Computed values

Crystal & experimental value & Functional & Atomic volume [Å3/atom] \\
\hline
bcc W & volume 15.85 Å³/atom (diffraction) & AM05 & 15.7 \\